Simulation summary

Crystal; Symmetry; System; Method; Remark; Result; experiment
Au3In; I4/mmm, no. 139; (100) surface plane, film thickness 6.2 Å; PBE+D3(BJ); doubtful; density of states within about 0.2 eV of the Fermi level 0.335 states/eV per atom; -
InGaAlP3; Cm; -; DFT-PBE; -; formation energy -0.42 eV/atom; -
CdHgSe2; P3m1, no. 156; (11-20) surface plane, film thickness 4.3 Å; DFT-PBEsol; -; ionization energy 5.64 eV; -
WS2; P63/mmc; sheet, 2 layers; DFT (LDA); -; cleavage energy 0.20 J/m2; -
W2S3Se; P-6m2, no. 187; Cl-on-S substitution (ClS) (site 3 of 3), substitution level 1/18; PBE+D3(BJ); -; "lattice constant a 3.183 Å; lattice constant c 24.58 Å; mean distance from the doped site to its 3 nearest neighbours 2.510 Å; change in volume per atom -0.115 %"; -
NiCoAl; F-43m, no. 216; -; MEAM (force field); -; volume 14.2 Å³/atom; -
SnGe7; P3m1; Bi substituting for Sn, 1 in 4; DFT-PBEsol; -; calculated gap between filled and empty levels 0.000 eV; -
alpha-gallium oxide; R-3c, no. 167; (0001) surface plane, film thickness 6.7 Å; rev-vdW-DF2; -; electron affinity 4.18 eV; Ga2O3 (β): electron affinity = 4 eV (bulk)
gamma-indium sulfide; -; -; PBE+D3(BJ); -; calculated smallest direct gap 1.099 eV; In2S3 (β, I41/amd): smallest direct gap = 2.0 eV (300 K, optical)
epsilon-Ag3Sn; Pmmn, no. 59; -; vdW-DF-C09; doubtful: it includes the strain energy of another functional's geometry; formation energy -0.04 eV/atom; formation enthalpy = -18.8 kJ/mol (extrapolated from measurements at 327 to 427 K, at 298 K, by electromotive force measurements)
protactinium diantimonide; P4/nmm, no. 129; (100) surface plane, film thickness 6.4 Å; DFT-r2SCAN; -; density of states within about 0.2 eV of the Fermi level 1.206 states/eV per atom; -
CdI2-type hafnium disulfide; -; sheet, 3-layer stack; PBE0@PBE; -; calculated smallest direct gap 3.673 eV; -
HfZrSe2Te2; P2/m, no. 10; sheet, 2-layer stack; DFT-PBEsol; -; work function 5.02 eV; -
GeSi5N8; I-4, no. 82; neutral vacancy on the N sublattice (VN) (next to 1 Ge and 2 Si), periodic cell with 28 atoms; DFT-PBE; -; "net spin moment of the cell 0.999 μB; largest spin moment on one atom 0.160 μB"; -
cubic perovskite CaSnO3; Pm-3m; -; rigid-ion Morse (force field); -; volume 12.9 Å³/atom; volume = 12.28 Å³/atom (diffraction)
CdHgTe2; P3m1, no. 156; (11-20) surface plane, film thickness 4.6 Å; HSEsol; -; electron affinity 3.35 eV; -
Pb2SeTe; P-1, no. 2; (001) surface plane, film thickness 21.8 Å; DFT-PBEsol; -; electron affinity 3.66 eV; -
WRu; P-6m2, no. 187; neutral vacancy on the Ru sublattice (VRu), periodic cell with 36 atoms; DFT-PBE; -; density of states within about 0.4 eV of the Fermi level 0.861 states/eV per atom; -
CdZnIn4O8; F-43m, no. 216; neutral vacancy on the In sublattice (VIn), 28-atom cell, μi = μi(pure element); DFT-PBEsol; -; formation energy 8.50 eV; -
cubic BAs; F-43m; P substituting for As, 1 in 27; DFT-r2SCAN; -; "calculated widest gap near the Fermi level 1.369 eV; calculated gap between filled and empty levels 1.369 eV"; undoped BAs (cubic (zinc blende), F-43m): band gap = 1.82 eV (single crystal, 300 K, UV-visible absorption)
Cd2SeTe; P3m1; (11-20) surface, 8.9 Å film; DFT-PBEsol; -; ionization energy 5.59 eV; -
WMo3Se2Te6; P3m1, no. 156; -; r2SCAN+rVV10; -; "calculated widest gap near the Fermi level 0.387 eV; calculated gap between filled and empty levels 0.387 eV"; -
zinc silicon nitride; R3m, no. 160; (11-20) surface plane, film thickness 6.2 Å; DFT-PBE; -; electron affinity 4.24 eV; -
spinel manganese ferrite; -; -; DFT-PBEsol; not the ground state; net magnetic moment 1.64 μB/atom; saturation moment per atom = 0.641 μB (spinel, polycrystal, 4.1 K, quenched from 1150 C)
InGaSSe; R3m, no. 160; sheet, 3-layer stack; PBE+D3; -; mean electron effective mass 0.17 m_e; -
NiFe; -; (110) film, about 9 Å thick ({100} on the underlying cubic axes); DFT-PBE; -; work function 4.62 eV; -
dizirconium silicide; I4/mcm, no. 140; (100) surface plane, film thickness 6.6 Å; MACE-MPA-0 (machine-learned potential); -; surface energy 2.19 J/m2; -
Mg3Ni20B6; Fm-3m, no. 225; -; DFT-r2SCAN; doubtful: it includes the strain energy of another functional's geometry; formation energy -0.29 eV/atom; -
Na2TiO3; C2/c, no. 15; -; MACE-MPA-0 (machine-learned potential); -; volume 11.4 Å³/atom; -
copper; -; (110) surface plane, film thickness 7.6 Å; DFT-PBEsol; -; work function 4.56 eV; work function = 4.7 eV (fcc, (110) face)
hP12-tungsten diboride; -; neutral vacancy on the B sublattice (VB) (site 1 of 3), in the boron-rich limit, using a cell of 48 atoms; SevenNet-0 (machine-learned potential); -; formation energy 1.51 eV; -
Sc4Ir7Si6; Im-3m, no. 229; Sb-on-Si substitution (SbSi), substitution level 1/12; DFT-r2SCAN; -; density of states within about 0.4 eV of the Fermi level 0.353 states/eV per atom; -